First-principles data

Crystal; Symmetry; System; Theory; Remark; Result; experiment
MoW₁₇Zn₁₈N₃₆; P-6m2, hexagonal; -; r²SCAN; -; "density 11.51 g/cm^3; ΔE vs. competing phases 36 meV per atom; cohesive energy 5.14 eV/atom"; -
CoBa₂F₆; Cmce, orthorhombic; -; r²SCAN; -; "maximum local moment m_max 2.55 μB; spontaneous magnetization 0.00 T; magnetic energy difference ΔE = E_other − EFM (lowest-energy other order) -36 meV per magnetic atom"; -
Ta₂Ni₄O₉; P-3c1, trigonal; -; r2SCAN+U; -; V/N 10.6 Å^3/atom; -
TiZr₁₅O₃₂ (1 1 -3); P1, triclinic; -; r²SCAN; -; specific surface energy 1.17 J m-2; -
Na₂GeO₃ (1 0 0); Cmc2₁, orthorhombic; -; r²SCAN; -; IP 5.06 eV; -
Ho₂Te₃; Fddd, orthorhombic; -; r2SCAN+rVV10; 4f moments left out; net spin moment 0.00 μ_B/atom; -
SnCdAg₂Te₄; I-4, tetragonal; -; r2SCAN+rVV10; -; bulk modulus B0 44 GPa; -
layered perovskite Ti₂Ca₃O₇; -; -; HSEsol; -; computed bandgap 4.07 eV; band gap = 3.94 eV (single crystal, 300 K, optical absorption)
Fe₃Zr; P6₃/mmc, hexagonal; -; r²SCAN; -; net spin moment 1.51 μ_B/atom; -
Pb24Ti7SiO40; P1; (100) surface; r²SCAN; -; specific surface energy 0.38 J m-2; -
CuCrP2S6; C2/c; -; r2SCAN+rVV10; -; "density 3.22 g/cm^3; ΔE vs. competing phases 14 meV per atom; cohesive energy 3.83 eV/atom"; -
Cd₂GeO₄ (1 0 0); Pnma, orthorhombic; atoms: as cut; band alignment in G0W0 (on r2SCAN's bands); -; "G0W0 ionization potential 7.37 eV; electron affinity from one-shot GW 3.75 eV"; -
VAgP₂Se₆; P1, triclinic; -; r2SCAN+rVV10; -; "maximum local moment m_max 1.84 μB; spontaneous magnetization 0.10 T"; VAgP2Se6 (C2): saturation moment per atom = 0.15 μB (isothermal magnetization)
OsY₁₁F₃₆; P1, triclinic; -; r²SCAN; -; ΔEf -4.17 eV/atom; -
ScBe3As3; R-3; -; r2SCAN+rVV10; -; ΔEf -0.61 eV/atom; -
Cu2MgSiS4; I-42m; -; HSE06; -; computed bandgap 2.96 eV; Cu2MgSiS4 (orthorhombic, Pmn21): band gap = 3.2 eV